| formula | symmetry | system | functional | remark | result | measured |
|---|---|---|---|---|---|---|
| TiCu2Al3 | Pm | - | r2SCAN | - | cell parameter a 4.229 Å; lattice constant b 2.990 Å; c 6.898 Å | - |
| α-CuAlBr4 | P-42c | (101) surface, 5.0 Å film | HSE12 | - | computed bandgap 5.01 eV | bulk CuAlBr4 (P-42c): optical gap = 4.39 eV (powder, diffuse reflectance onset) |
| Ca3Pt2Au | Cmmm | (100) facet, 9.8 Å film | r2SCAN | - | vacuum work function 2.74 eV | - |
| FePt2 | P-62m | (10-10) surface, 19.1 Å film | PBEsol | - | average DOS within approximately ±0.2 eV of the Fermi level 0.822 states/eV per atom; spin polarisation in the vicinity of the Fermi level -41.83 %; largest atomic spin magnetic moment 3.189 μB | - |
| UCuSb2 | P4/nmm | (100) facet, 6.4 Å film | rMS-RPBEl | - | magnetic moment 0.60 μB per atom | - |
| Mg2Y3Ag | P4/mmm | (110) facet, 10.4 Å film | BEEF-vdW | - | average DOS within approximately ±0.2 eV of the Fermi level 1.246 states/eV per atom | - |
| BaCuAs | I41md | (110) facet, 4.7 Å film | r²SCAN+SOC | doubtful: it includes the strain energy of another functional's geometry | γ_surf 0.60 J m⁻² | - |
| CaLa2ZrO6 | P21/c | - | r²SCAN-L | - | computed bandgap 4.45 eV | - |